Nb2SnSrO6 (P4/mmm) by DFT (PBEsol) → formation energy -2.50 eV per atom
SrCaAsI (Pmm2) by r2SCAN meta-GGA → hole mass (harmonic mean over directions) 0.906 m_e
MoHfN (Pm) by r2SCAN meta-GGA → density of states within about 0.4 eV of the Fermi level 0.463 states/eV per atom
Ge4C (C2/m) by PET-OMAD-S (machine-learned potential) → formation energy 0.34 eV per atom
B20 osmium monosilicide by HSE06@PBE → calculated band gap 1.06 eV; vs experimental value: band gap 0.34 eV (cubic FeSi type, 300 K)
tetragonal BaTiO3 (P4mm), -1% biaxial strain in the (001) plane by PET-OMat-S (machine-learned potential) → energy relative to the unstrained cell 1.761 meV/atom, mean in-plane stress, positive in tension -2.002 GPa
K4V5O12 (P-3m1) by r2SCAN meta-GGA → largest spin moment on one atom 2.020 μB
ordered TlCl0.5I0.5, 2D slab, +3% biaxial strain in its plane by DFT (PBE) → energy relative to the unstrained cell 7.031 meV/atom, mean in-plane stress, positive in tension 0.603 N/m
NiCu2Se3 (P-6m2) by AM05 → largest spin moment on one atom 0.001 μB
ordered MnS0.25Se0.25Te0.5 (R3m) by DFT (PBE) → formation energy -0.21 eV per atom
iron(II) selenide (FeSe) (P4/nmm) by PET-OMat-S (machine-learned potential) (remark: doubtful: it includes the strain energy of another functional's geometry) → formation energy -0.27 eV per atom; vs experimental value: formation enthalpy -75.3 kJ/mol (298 K)
ordered AlP0.5As0.25Sb0.25 (Cm) by DFT (PBEsol) → volume 23.0 Å³ per atom
In2Zn2S5 (P-3m1) by PET-OMat-S+D3(BJ) (machine-learned potential) → volume 19.4 Å³ per atom; vs experimental value: In2Zn2S5 (R3m): volume 22.00 Å³/atom (diffraction)
titanium aluminide (TiAl) (I41/amd) by DFT (PBE) → density of states within about 0.2 eV of the Fermi level 0.556 states/eV per atom, mean Fermi velocity 3.049 10⁵ m/s, Drude plasma energy (mean over directions) 2.731 eV, Drude plasma energy (in the basal plane) 2.584 eV, Drude plasma energy (along c) 3.003 eV, resistivity times mean free path, ρλ (mean over directions) 23.18 10⁻¹⁶ Ω m²
Sn2SbAuTe5 (P3m1), on the lattice of Ge2SbAuTe5 by SCAN → density of states within about 0.2 eV of the Fermi level 0.510 states/eV per atom
PbZrBa2O6 (P4/mmm) by DFT (PBE) → calculated band gap 0.20 eV
Sn3Cd3Mg2O8 (C2) by r2SCAN meta-GGA → formation energy -1.53 eV per atom
GeSiO4 (C2), +1.5% biaxial strain in the (001) plane by PET-OMat-S (machine-learned potential) → volume 16.7 Å³ per atom
ordered In0.5GaAl0.5O3 (R3), -0.5% biaxial strain in the (0001) plane by PW91 (remark: doubtful) → hole mass (harmonic mean over directions) 1.610 m_e
TiSnPb2O6 (R3m), +0.8% uniaxial strain along [0001] by PET-OMat-S (machine-learned potential) → energy relative to the unstrained cell 0.416 meV/atom, uniaxial stress, positive in tension 1.206 GPa
Ga3B3N5As (P3m1) by rev-vdW-DF2 → volume 13.4 Å³ per atom
NiCoHfSi2 (I-4m2), +3% uniaxial strain along [001] by DFT (PBE) → volume 13.6 Å³ per atom
HgMg2SeTe2 (I-4m2), +3.6% biaxial strain in the (001) plane by DFT (PBEsol) → lowest optical phonon at the zone centre (negative if imaginary) 30.27 cm⁻¹
NbWSe2Te2 (P3m1) by DFT-LDA → calculated band gap 0.00 eV